Calculated properties

At the PBE level, Cd2SSe [P3m1] (at 2 GPa) shows a computed band gap of 0.85 eV.
According to PBE, trigonal Cu2InAlO4 [#164] has an energy of formation of -1.48 eV/atom.
At the r2SCAN+SOC level, tetragonal CaTiO3 [#99] shows a volume of 11.7 Å³/atom. In the lab, CaTiO3 (Pnma) shows a volume of 11.18 Å³/atom (298 K, diffraction).
According to PET-MAD-S 1.6 (machine-learned potential), tetragonal Sc3In2N5 [#139] (+1% biaxial strain parallel to (001)) has an energy relative to the unstrained cell of 2.542 meV/atom and a mean in-plane stress, positive in tension of 3.358 GPa.
At the PBEsol level, monoclinic Co2AgPd [#10] (uniaxial strain ε = +1% along [001]) shows a density of states within about 0.2 eV of the Fermi level of 1.204 states/eV per atom, a mean Fermi velocity of 2.740 10⁵ m/s, a spin polarisation near the Fermi level of -75.01 %, a largest spin moment on one atom of 1.814 μB, an energy relative to the unstrained cell of 0.746 meV/atom and a uniaxial stress, positive in tension of 1.964 GPa.
At the vdW-DF-cx level, rhombohedral graphite (C) (remark: without LO-TO splitting) shows a top optical phonon of 1583 cm-1. As measured, C (diamond, Fd-3m) has a highest zone-centre phonon of 1332.3 cm⁻¹ (Raman).
According to HSEsol, a sheet of Mo2SSe3 (+1% uniaxial strain in its plane, at right angles to a shortest lattice vector) (remark: doubtful) has an ionization energy of 5.79 eV.
At the PBE level, RhO2 [Fm-3m] shows an energy of formation of -0.56 eV/atom. Measurements on RhO2 (P42/mnm) find a formation enthalpy of -244.9 kJ/mol (powder, 298.15 K, solid-state EMF cell).
At the LDA (VWN) level, orthorhombic VGeSi [#43] (+1.5% [100] uniaxial strain, lateral dimensions fixed) shows a density of states within about 0.2 eV of the Fermi level of 0.644 states/eV per atom.
At the LDA level, TiSi5N8 [I-4] (at 9 GPa) shows a computed smallest direct gap of 2.825 eV.
At the PBEsol level, orthorhombic MnHg2Ga2 [#69] (-1.2% biaxial strain parallel to (001)) (remark: not the ground state) shows a lattice constant a of 5.831 Å, a lattice constant b of 7.461 Å, a lattice constant c of 8.936 Å, a density of 10.18 g/cm³, a mean distance to the nearest neighbour of 2.487 Å and a shortest distance from Hg to its first shell of neighbours of 2.668 Å.
At the CHGNet 0.3.0 (machine-learned potential) level, hcp Ru (+2% biaxial strain parallel to (0001), zero out-of-plane strain) shows a lowest optical phonon at the zone centre (negative if imaginary) of 105.5 cm⁻¹.
According to PBE, rutile NbO2 has a volume of 12.0 Å³/atom. When NbO2 (I41/a) is measured, the volume is 11.72 Å³/atom (diffraction).
According to PBEsol, L10 FePt [#123] has a density of states within about 0.2 eV of the Fermi level of 0.644 states/eV per atom, a mean Fermi velocity of 5.069 10⁵ m/s, a spin polarisation near the Fermi level of -35.53 % and a largest spin moment on one atom of 2.851 μB. Experiment gives it an ordered moment of 2.8 μB (for Fe, by neutron diffraction, on a bulk sample).
According to MS2, orthorhombic ZrTiO4 [#18] has a hole mass (harmonic mean over directions) of 1.612 m_e.
At the r2SCAN level, tetragonal YGaN2 [#123] shows an elastic constant C44 of 118.5 GPa, a Poisson's ratio (Hill average) of 0.226, a longitudinal speed of sound in a polycrystal of 7.235 km/s, a transverse speed of sound in a polycrystal of 4.304 km/s and an elastic Debye temperature of 609.7 K.
At the LAK level, SiCO4 [C2] (remark: doubtful: it includes the strain energy of another functional's geometry) shows an energy of formation of -2.05 eV/atom.
According to r2SCAN, rhombohedral RbGeI3 [R3m] has a hole mass (harmonic mean over directions) of 0.147 m_e.
At the PET-MAD-S 1.6 (machine-learned potential) level, hexagonal W2MoN3 [#187] (+2% biaxial strain parallel to (0001), zero out-of-plane strain) shows a lowest optical phonon at the zone centre (negative if imaginary) of 56.82 cm⁻¹.
According to LDA, rhombohedral AgAlTe2 [#160] has an energy of formation of -0.03 eV/atom.
According to GFN1-xTB (tight binding), 2H-GaAs has a bulk modulus of 56 GPa. In the lab, GaAs (F-43m) shows a bulk modulus of 74.8 GPa.
According to PBEsol, monoclinic BaNi2GeAs [#8] has a density of 6.835 g/cm³ and a mean distance to the nearest neighbour of 2.518 Å.
At the PBE level, monoclinic K4CuAgP2 [#12] (+1% biaxial strain parallel to (100)) shows a mean electron mass of 0.40 m_e.
According to PBE+U, monoclinic Mn6O7F5 [#8] has an energy of formation of -2.25 eV/atom.